Calculated properties

1. spinel CdAl2O4 (space group Fd-3m), at 4 GPa: hybrid DFT (HSE06) computed smallest direct gap 4.614 eV, hole mass (harmonic mean over directions) 0.798 m_e
2. CoIr₂Zn (space group P4mm): DFT-LDA (remark: doubtful) elastic constant C44 156.2 GPa, Poisson's ratio (Hill average) 0.286, longitudinal speed of sound in a polycrystal 5.174 km/s, transverse speed of sound in a polycrystal 2.834 km/s, elastic Debye temperature 404.7 K
3. Ba2MnS3 (space group Pnma), on the lattice of Ba2ZnS3: HISS computed band gap 2.6 eV
4. La₃Cu₄Sn₄ (space group I4̄3m): MS1 (remark: doubtful: it includes the strain energy of another functional's geometry) formation energy -0.5 eV/atom
5. Nb₂Cr₃N₅ (space group P6̄m2): PET-OMat-S (machine-learned potential) (remark: without LO-TO splitting) highest zone-center phonon 609 cm-1
6. anorpiment (diarsenic trisulfide) (space group P1̄), at 1 GPa: rev-vdW-DF2 onset of strong absorption (10 per μm) 2.204 eV, reflectance at 589 nm 35.51 %, refractive index at 589 nm 3.925, extinction coefficient at 589 nm 0.304, refractive index at 193 nm 1.497, extinction coefficient at 193 nm 1.999 [observed: As2S3 (amorphous) at ambient pressure: refractive index 2.4 (fiber glass)]
7. Ba₃CoV₂O₉ (space group P3̄m1): DFT (r2SCAN) volume 12 Å³/atom
8. In3S4 (space group Fd-3m): DFT (r2SCAN) volume 24 Å³/atom [observed: volume 22.02 Å³/atom (diffraction)]
9. LaTlInYSe₄ (space group P2/m): PET-MAD-S 1.6 (machine-learned potential) lowest optical phonon at the zone centre (negative if imaginary) 30.47 cm⁻¹
10. C5H4O3 (space group P21/c): r2SCAN+D4 volume 10 Å³/atom [observed: volume 10.32 Å³/atom (293 K, diffraction)]
11. HfTaNb₄B₈ (space group C2/m), +1.5% biaxial strain in the (001) plane: DFT (r2SCAN) computed band gap 0.0 eV
12. Nb5Ni2 (space group I4/mmm): WC density of states within about 0.2 eV of the Fermi level 1.040 states/eV per atom
13. NiPtTe10 (space group C2/m): DFT (r2SCAN) volume 30 Å³/atom
14. Pt₁₀NiPd (space group P2/m): PET-OMat-S (machine-learned potential) lowest optical phonon at the zone centre (negative if imaginary) 24.21 cm⁻¹
15. Cu₄ZnHgGe₂S₂Se₆ (space group Cm), +1.5% biaxial strain in the (001) plane: GAM computed band gap 0.0 eV
16. aluminium sulphide (space group I4₁md), on the lattice of Al2Se3: DFT (r2SCAN) shear modulus (Hill average) 20.57 GPa, Young's modulus (Hill average) 46.99 GPa, elastic constant C11 66.27 GPa, elastic constant C12 0.57 GPa, elastic constant C13 4.79 GPa
17. Na₃AuTe₂ (space group I4₁32), +3.6% uniaxial strain along [111], other dimensions held: hybrid DFT (HSE06) mean distance to the nearest neighbour 2.904 Å, shortest distance from Na to its first shell of neighbours 3.198 Å, longest distance from Na to its first shell of neighbours 3.660 Å
18. TiW₂Al₅ (space group P4/mmm): EAM (force field) volume 17 Å³/atom
19. BaAgPO₄ (space group I4̄): MGGAC onset of strong absorption (10 per μm) 6.193 eV, reflectance at 589 nm 5.823 %, refractive index at 589 nm 1.636, extinction coefficient at 589 nm 0.000, refractive index at 193 nm 2.080, extinction coefficient at 193 nm 0.267
20. Au₄Sn₂BiSb (space group Fmmm): PET-MAD-S 1.6 (machine-learned potential) volume 24 Å³/atom
21. CO2 (space group Pnma): HSE06+D3 (remark: doubtful: two programs disagree under rVV10) lattice constant a 9.183 Å
22. NaPrRuH₆ (space group P4/nmm): DFT (r2SCAN) magnetic moment 0.2 μB/atom
23. Au₄AgCuAl₂ (space group R3̄m): EAM (force field) (remark: without LO-TO splitting) highest zone-center phonon 221 cm-1
24. NaGdSe₂ (space group R3̄m): hybrid DFT (HSE06) largest spin moment on one atom 6.872 μB
25. MnCu₂ (space group Immm): PET-OMat-S (machine-learned potential) (remark: doubtful: it relaxed to a cell whose proportions differ from the given one's by over 8%) bulk modulus 126 GPa
26. WMoPd₄ (space group P4/mmm): MVS density of states within about 0.2 eV of the Fermi level 0.720 states/eV per atom
27. Zr₄GaSiC₂ (space group P6̄m2), +2.4% biaxial strain in the (10-10) plane: DFT (r2SCAN) lattice constant c 14.14 Å, density 5.879 g/cm³, mean distance to the nearest neighbour 2.459 Å, shortest distance from Zr to its first shell of neighbours 2.283 Å, longest distance from Zr to its first shell of neighbours 2.347 Å, strain normal to the (10-10) plane -1.368 %
28. Na₂NiO₃ (space group C2/m), on the lattice of Na2PdO3: MACE-MPA-0 (machine-learned potential) shear modulus (Hill average) 23.21 GPa, Young's modulus (Hill average) 58.60 GPa, Poisson's ratio (Hill average) 0.262, longitudinal speed of sound in a polycrystal 4.458 km/s, transverse speed of sound in a polycrystal 2.531 km/s, elastic Debye temperature 369.4 K
29. cesium tetrafluoroantimonate(III) (space group C2): DFT (r2SCAN) volume 22 Å³/atom [observed: CsSbF4 (Pbam): volume 20.03 Å³/atom (diffraction)]
30. Hf2CrIr (space group P4/mmm): DFT (r2SCAN) magnetic moment 0.2 μB/atom
31. PdCrO₄ (space group Cmmm), spins parallel: hybrid DFT (HSE06) largest spin moment on one atom 1.995 μB
32. Pt₄Ag₃ (space group R3): HSE12s density of states within about 0.2 eV of the Fermi level 0.408 states/eV per atom